DFT results

| Crystal | Symmetry | System | Functional | Result | experiment |
|---|---|---|---|---|---|
| AlInSc2N4 | Pm | - | GW (G₀W₀@HSE06) | calculated minimum direct energy gap 3.364 eV | - |
| Pb4SSe2Te | P4mm | - | HSE06 hybrid DFT | calculated minimum direct energy gap 0.650 eV | - |
| AlSBr | C2/m | on the lattice of AlSCl | DD-r2SCANH | calculated minimum direct energy gap 5.301 eV | - |
| Mg3Zn2Se2Te3 | Imm2 | - | mBJ | calculated minimum direct energy gap 2.817 eV | - |
| SnGeSi4 | I-4m2 | -0.75% equibiaxial strain in (001) | r2SCAN0 | calculated minimum direct energy gap 1.641 eV | - |
| Cu2Cs2Cl2IBr | Amm2 | uniaxial strain ε = +3% along [001] | HSE06 hybrid DFT | calculated minimum direct energy gap 3.256 eV; strain-induced change in total energy 1.244 meV/atom; σ_uniaxial (tensile > 0) 0.400 GPa | - |
| YSc2GaN4 | R3m | - | HSE06 hybrid DFT | calculated minimum direct energy gap 2.568 eV | - |
| Pb2CdSeTe2 | I-4m2 | same cell size and shape as CdHg2SeTe2 | TASK | calculated minimum direct energy gap 1.378 eV | - |
| w-BN | P6_3mc | +2.4% [1-100] uniaxial strain, lateral dimensions fixed | B3LYP | calculated minimum direct energy gap 9.882 eV | BN (hexagonal (layered), P63/mmc): smallest direct gap = 6.42 eV (film, 300 K, photocurrent excitation spectroscopy) |
| In4S2Te3Se | P1 | +1% equibiaxial strain in (010) | DD-RSH-CAM | calculated minimum direct energy gap 2.174 eV | - |
| Mg3N2 | R-3c | pressure: 4 GPa | DFT (PBEsol) | calculated minimum direct energy gap 1.401 eV | Mg3N2 (anti-bixbyite, Ia-3) at ambient pressure: band gap = 2.8 eV |
| K2PBr5 | I4mm | - | DFT-LDA | calculated minimum direct energy gap 2.360 eV | - |
| Pb3S2Se | Cmcm | - | DFT (PBEsol) | calculated minimum direct energy gap 1.189 eV | - |
| Sn2Pb3S4Se | R3m | -0.8% equibiaxial strain in (0001) | HISS | calculated minimum direct energy gap 0.438 eV | - |
| AlB5P5As | Pm | - | HISS | calculated minimum direct energy gap 0.957 eV | - |
| Ta2Ca2O7 | Fd-3m | uniaxial strain ε = -4.5% along [111] | HSE06 hybrid DFT | calculated minimum direct energy gap 3.680 eV; strain-induced change in total energy 24.73 meV/atom; σ_uniaxial (tensile > 0) -13.51 GPa | - |
| Zn2Cd6SSe7 | P3m1 | (0001)-plane biaxial strain: +4.5%, cell clamped out of plane | BEEF-vdW | calculated minimum direct energy gap 0.450 eV | - |
| WScAcO6 | P312 | - | HSE12+SOC | calculated minimum direct energy gap 5.160 eV | - |
| Sc2O2S | P-3m1 | - | GW (G₀W₀@PBEsol) | calculated minimum direct energy gap 4.293 eV | - |
| GaCdAsSe | R3m | same cell size and shape as CdGaAsS | evGW0@r2SCAN | calculated minimum direct energy gap 1.684 eV | - |
| NaLiIn2Te4 | I-4 | - | DFT (PBEsol) | calculated minimum direct energy gap 1.385 eV | - |
| K2CsBr3 | I4/mmm | - | HSE06 hybrid DFT | calculated minimum direct energy gap 5.411 eV | - |
| AlIn2ScN4 | I-4 | - | mBJ | calculated minimum direct energy gap 2.909 eV | - |
| Ge2SeTe | R3m | +2% biaxial strain in the (0001) plane | DFT-LDA | calculated minimum direct energy gap 0.904 eV | - |
| TlAlPAs | Cm | - | HSE06 hybrid DFT | calculated minimum direct energy gap 0.865 eV | - |
| monoclinic ZrO2 | P21/c | - | TM | calculated minimum direct energy gap 3.731 eV | smallest direct gap = 5.3 eV (monoclinic, electron energy loss spectroscopy) |
| ordered In0.2Al0.8N | R-3m | pressure: 8 GPa | DFT-LDA | calculated minimum direct energy gap 3.701 eV | In0.2Al0.8N (alloy, P63mc): band gap = 4.44 eV (film, in the basal plane, 300 K, spectroscopic ellipsometry) |
| TlNa2KBrCl3 | Pm | -3% equibiaxial strain in (001) | HSE06 hybrid DFT | calculated minimum direct energy gap 4.621 eV; strain-induced change in total energy 4.969 meV/atom; avg. in-plane stress (+ = tension) -0.955 GPa | - |
| Ga7P5As2 | R3m | - | r2SCAN+D3(BJ)-ATM+SOC | calculated minimum direct energy gap 1.435 eV | - |
| PtZr2S6 | P-3m1 | - | TASK | calculated minimum direct energy gap 1.822 eV | - |
| Zn5HgMg2S8 | P3m1 | - | HISS | calculated minimum direct energy gap 2.646 eV; harmonic average of the effective mass of holes over crystal directions 0.574 m0 | - |
| RbBeAs | P-6m2 | - | HSE06 hybrid DFT | calculated minimum direct energy gap 1.528 eV; harmonic average of the effective mass of holes over crystal directions 0.368 m0; Hill-averaged shear modulus GH 30.38 GPa; VRH Young's modulus 72.89 GPa; elastic constant C11 113.7 GPa; elastic constant C12 25.31 GPa | - |